DFT results

cubic Pt$_{2}$Si (diplatinum silicide) (Fm-3m, cubic) by DFT-LDA => volume 14.9 Å³/atom; vs experiment: Pt2Si (I4/mmm): volume 15.49 Å³/atom (diffraction)
tetragonal MgAlIn$_{2}$ (I-4m2, tetragonal), -1.5% biaxial strain in the (001) plane by HSE06 hybrid DFT => lowest optical phonon at the zone centre (negative if imaginary) 85.10 cm⁻¹
triclinic Ti$_{3}$Te$_{4}$S$_{2}$ (P1, triclinic) by r2SCAN+D3(BJ) => density of states within about 0.4 eV of the Fermi level 0.559 states/eV per atom, shear modulus (Hill average) 16.48 GPa, Young's modulus (Hill average) 42.22 GPa, highest zone-centre vibration of the computed cell 364.3 cm⁻¹, Poisson's ratio (Hill average) 0.281
Lu3ScSe3O4 (Amm2) by DFT (PBEsol) (remark: doubtful: the k-mesh, or the interpolation on it, may be too coarse) => hole mass (harmonic mean over directions) 0.094 m_e
hexagonal NbZn$_{2}$ (P6/mmm, hexagonal) by MACE-MPA-0 (machine-learned potential) => shear modulus (Hill average) 71.25 GPa, Young's modulus (Hill average) 181.8 GPa, elastic constant C11 236.1 GPa, elastic constant C12 60.35 GPa, elastic constant C13 110.3 GPa, elastic constant C33 182.1 GPa
cubic TiIrRhGa (F-43m, cubic) by RPA@r2SCAN => energy of formation -0.82 eV/atom
monoclinic Hf$_{2}$ZrSe$_{5}$S (Cm, monoclinic) by GW (G₀W₀@r2SCAN) => calculated band gap 1.23 eV
hexagonal Ta$_{3}$In (P6$_{3}$/mmc, hexagonal) by DFT (PBEsol) => density of states within about 0.2 eV of the Fermi level 1.359 states/eV per atom
Te2PtS6 (C2/m) by rev-vdW-DF2 => energy of formation -0.15 eV/atom
BaPdSiGe2 (I4mm), under biaxial strain of +2% in the (100) plane by MACE-MPA-0 (machine-learned potential) => volume 22.2 Å³/atom
Mg4CuGa (I422), -3% biaxial strain in the (100) plane by r2SCAN+SOC => density of states within about 0.2 eV of the Fermi level 0.345 states/eV per atom, mean in-plane stress, positive in tension -1.915 GPa
orthorhombic ordered Mg$_{0.4}$Zn$_{0.2}$Cd$_{0.4}$O (Imm2, orthorhombic) by MS-PBEl => volume 13.9 Å³/atom
monoclinic NbVB$_{8}$ (C2/m, monoclinic) by HSE06 hybrid DFT => bulk modulus 264 GPa
orthorhombic W$_{2}$CoRh (Pmm2, orthorhombic) by r2SCAN meta-GGA => density of states within about 0.2 eV of the Fermi level 0.774 states/eV per atom, mean Fermi velocity 4.542 10⁵ m/s, Drude plasma energy (mean over directions) 6.067 eV, resistivity times mean free path, ρλ (mean over directions) 7.120 10⁻¹⁶ Ω m²
rhombohedral CaIn$_{2}$PbCl$_{6}$ (R3, rhombohedral) by r2SCAN meta-GGA => volume 32.0 Å³/atom
hexagonal Sc$_{2}$SbSe (P-6m2, hexagonal) by PET-MAD-S 1.6 (machine-learned potential) => energy of formation -1.45 eV/atom
trigonal Co$_{2}$AlSi$_{2}$ (P-3m1, trigonal), +1.5% biaxial strain in the (10-10) plane by HSE06 hybrid DFT => density of states within about 0.2 eV of the Fermi level 0.220 states/eV per atom, energy relative to the unstrained cell 7.320 meV/atom, mean in-plane stress, positive in tension 6.390 GPa
tetragonal FeS (ferrous sulfide) (P4/nmm, tetragonal), -2% uniaxial strain along [100] by rVV10 => lowest optical phonon at the zone centre (negative if imaginary) 242.3 cm⁻¹
tetragonal Mo$_{2}$IrSi$_{3}$ (P4/mmm, tetragonal), +3% biaxial strain in the (110) plane, other dimensions held by PET-OMat-S (machine-learned potential) => energy relative to the unstrained cell 33.46 meV/atom, mean in-plane stress, positive in tension 11.96 GPa
delafossite copper(I) gallium oxide, +1.6% uniaxial strain along [0001], other dimensions held by r2SCAN meta-GGA => mean distance to the nearest neighbour 1.907 Å, shortest distance from Cu to its first shell of neighbours 1.877 Å, longest distance from Cu to its first shell of neighbours 1.877 Å
tetragonal AgHg$_{2}$GaTe$_{4}$ (I-42m, tetragonal) by PET-OMAD-S+D3(BJ) (machine-learned potential) => energy of formation -0.08 eV/atom
rhombohedral ordered BaSr$_{0.5}$Ca$_{0.5}$BiBr (R3m, rhombohedral) by r2SCAN+D4 => highest zone-centre vibration of the computed cell 153.3 cm⁻¹, energy of mixing from BaCaBiBr and BaSrBiBr in the R-3m structure 6.546 meV/atom
ZnCo3Ge2 (P6/mmm) by r2SCAN meta-GGA => calculated band gap 0.00 eV
rhombohedral Y$_{2}$CS (R3m, rhombohedral), -0.75% biaxial strain in the (11-20) plane by PBEsol on HSE06 bands + SOC => electron mobility at 300 K (mean over directions) 358.6 cm²/(V s), electron mobility at 300 K (in the strained plane, on average) 326.6 cm²/(V s), electron mobility at 300 K (normal to the strained plane) 422.7 cm²/(V s)